half-Heusler HoPdBi: calculated and measured properties

Lattice constant a. Calculations give 6.65 Å with GGA-PBEsol. In the lab it is 6.613 Å (half-Heusler (MgAgAs-type), powder X-ray diffraction) and 6.605 Å (half-Heusler, powder X-ray diffraction).